DFT results

We ran r²SCAN+rVV10 on C$_{8}$Li (space group P$\bar{3}$m1) and found that its magnetization M is 0.00 μB/atom.
We ran r2SCAN on As$_{4}$Cd$_{3}$Li$_{2}$Si (space group I$\bar{4}$2m) and found that its ρ$_{calc}$ is 5.14 g/cm3, its E$_{hull}$ (compound itself excluded from the hull) is 83 meV/atom and its cohesion energy is 2.60 eV per atom.
We ran r²SCAN, with a core hole on rhombohedral Ba$_{2}$BiO$_{6}$Ta (element: O) and found that its average O 1s core-electron binding energy (CEBE) in the core-hole approach is 528.71 eV and its range of O 1s core-level binding energies across sites is 0.00 eV.
We ran r2SCAN on aluminium orthovanadate (space group I$\bar{4}$) and found that its ρ$_{calc}$ is 1.93 g/cm3, its E$_{hull}$ (compound itself excluded from the hull) is 39 meV/atom and its cohesion energy is 6.09 eV per atom.
We ran r²SCAN+rVV10 on P$_{4}$PdPt (space group P2$_{1}$/c) (remark: without LO-TO splitting) and found that its maximum zone-center phonon frequency (no LO-TO splitting) is 504 1/cm.
When PaPt$_{4}$Th$_{2}$ (space group I$\bar{4}$2d) is calculated with r2SCAN, the E$_{f}$ is -1.18 eV per atom.
Experiment gives AgSbS2 (phase not stated) a band gap of 1.73 eV. We ran HSE06 on silver antimony disulfide (space group Fdd2) and found that its calculated band gap is 1.03 eV.
We ran r2SCAN on Mn2BiSb (space group P-6m2) and found that its ρ$_{calc}$ is 7.96 g/cm3, its E$_{hull}$ (compound itself excluded from the hull) is -1 meV/atom, its cohesion energy is 2.96 eV per atom and its electronic DOS g(E$_{F}$) is 0.42 per eV per atom.
When Cu$_{8}$K$_{3}$Te$_{10}$ (space group Immm) is calculated with r2SCAN, the mean atomic volume is 26.7 Å^3/atom.
We ran r2SCAN on InLiMg (space group P3m1) and found that its ρ$_{calc}$ is 3.91 g/cm3, its cohesion energy is 2.12 eV per atom and its electronic DOS g(E$_{F}$) is 0.246 per eV per atom.
We ran r²SCAN+rVV10 on AlCScTi$_{2}$ (space group P4/mmm) and found that its ρ$_{calc}$ is 3.85 g/cm3, its E$_{hull}$ (compound itself excluded from the hull) is 39 meV/atom, its cohesion energy is 5.74 eV per atom and its electronic DOS g(E$_{F}$) is 0.54 per eV per atom.
When Ca$_{2}$IN (space group R$\bar{3}$m) is calculated with r²SCAN+rVV10, the effective mass of electrons is 0.57 m0.
We ran HSE06 on thortveitite-type scandium digermanate and found that its E$_{f}$ is -2.66 eV per atom.
We ran r2SCAN on AgZn$_{2}$ (space group Fd$\bar{3}$m) and found that its E$_{f}$ is -0.05 eV per atom.
We ran r²SCAN+rVV10 on monoclinic RhReAs2Te2 (space group P21) and found that its frequency of the lowest Γ-point optical mode is 92 1/cm and its maximum zone-center phonon frequency with LO-TO splitting is 313 1/cm.
When La$_{3}$Li$_{3}$O$_{12}$W$_{2}$ (space group P1) is calculated with DD-r²SCANH with spin-orbit coupling, the calculated band gap is 5.49 eV.
When ScPtZnGa (space group F-43m) is calculated with r2SCAN, the magnetization M is 0.00 μB/atom.
We ran r2SCAN on Li2Pd (space group I4/mcm) and found that its magnetization M is 0.00 μB/atom.
We ran r2SCAN on Ba7Sr (space group Im-3m) and found that its mean atomic volume is 63.9 Å^3/atom.
When Na6SnSb (space group P3m1) is calculated with r2SCAN, the E$_{f}$ is -0.37 eV per atom.
We ran r2SCAN on TmTl6 (space group Fm-3m) and found that its mean atomic volume is 29.5 Å^3/atom.
When B$_{3}$Re$_{2}$ (space group R$\bar{3}$m) is calculated with r2SCAN, the ρ$_{calc}$ is 13.95 g/cm3, the E$_{hull}$ (compound itself excluded from the hull) is 146 meV/atom, the cohesion energy is 7.01 eV per atom and the electronic DOS g(E$_{F}$) is 0.38 per eV per atom.
When Hf2O (space group P-3m1) is calculated with PET-OMAD, Reuss's bound at 300 K (on a structure that the potential relaxed and DFT didn't), the MLFF Reuss bound on the bulk modulus at room temperature is 165 GPa.
We ran HSE06 on PbZn(BO3)2 (space group R-3) and found that its calculated band gap is 3.14 eV.
Measurements on LiNbO3 (R3c) find a size of the birefringence of 0.09 (single crystal, at 589 nm) and a refractive index of 2.29 (at 600 nm). When paraelectric lithium metaniobate (space group R$\bar{3}$c) is calculated with HSE06, of the electrons alone, at long wavelengths, the birefringence Δn is 0.095 and the refractive index is 2.276.
When Ni$_{2}$RbSi$_{2}$ (space group I4/mmm) is calculated with PBEsol, the ρ$_{calc}$ is 4.28 g/cm3 and the electronic DOS g(E$_{F}$) is 0.52 per eV per atom.
We ran full matrix elements in PBEsol, on HSE06's bands on zinc-blende BeSe (space group F-43m) (carriers: holes) and found that its mobility of holes computed using the full matrix elements is 260 cm2/V·s.
When GaSe (P-6m2) is measured, the formation enthalpy is -159 kJ/mol (298 K). When gallium monoselenide (space group P$\bar{6}$m2) is calculated with r²SCAN+rVV10, the E$_{f}$ is -0.68 eV per atom.
When Re$_{7}$Tc$_{2}$ (space group R$\bar{3}$m) is calculated with r2SCAN, the E$_{f}$ is 0.04 eV per atom.
We ran r²SCAN with independent particles and HSE06's gap, where absorption reaches 1 per μm on AgBaS$_{3}$Y (space group C2/m) (remark: 0.77 eV above the gap) and found that its photon energy at α = 1 × 10⁴ cm⁻¹ is 2.64 eV.
We ran the Bethe-Salpeter equation (on r²SCAN's bands, from G0W0's gap) on BrK$_{3}$O$_{3}$Sn$_{2}$ (space group P$\bar{3}$m1) (gap: G0W0) and found that its calculated optical gap (first bright exciton, based on the G₀W₀ band gap) is 3.71 eV.
We ran HSE06 on Cu$_{3}$PdTaTe$_{4}$ (space group Cm) and found that its calculated band gap is 0.08 eV.